First-principles data

1. V4O7 [P-1]: r2SCAN+U formation energy -2.50 eV per atom; vs experiment: formation enthalpy = -2663.6 kJ/mol, or -2.5097 eV/atom (298 K)
2. BiSF [R-3m]: r2SCAN+D4 formation energy -1.35 eV per atom
3. Ca2NiMnO6 [R3], element: Li: the filling of voids (a learned potential's choice of filling) Li atoms taken up per formula unit 1
4. SrIrBe [P6_3/mmc]: r²SCAN volume 20.0 Å³ per atom
5. CrTiO3 [Cc]: r2SCAN+U density 4.80 g/cm³
6. LiCaAlF6 [P312]: HSE calculated band gap 10.20 eV; vs experiment: LiCaAlF6 (P-31c): band gap = 12.65 eV (single crystal, synchrotron VUV reflection and luminescence excitation spectra)
7. Rb3Mn2F7 [I4/mmm]: r2SCAN+U density 4.13 g/cm³, energy above competing phases 0 meV/atom
8. KBiF6 [P4_2/mcm]: r²SCAN volume 17.6 Å³ per atom; vs experiment: KBiF6 (P-4c2): volume = 17.33 Å³/atom (diffraction)
9. MgSiF6 [P312]: HSE calculated band gap 10.25 eV
10. PbCdIn2Te4 [I222]: r2SCAN+rVV10 volume 30.7 Å³ per atom
11. CsCuZnSe2 [Cccm]: HSE calculated band gap 2.49 eV
12. Hf3AuN [Pm-3m]: GGA-PBE density 14.45 g/cm³, energy above competing phases 33 meV/atom, cohesive energy 6.42 eV/atom, states at Fermi level 0.51 per eV per atom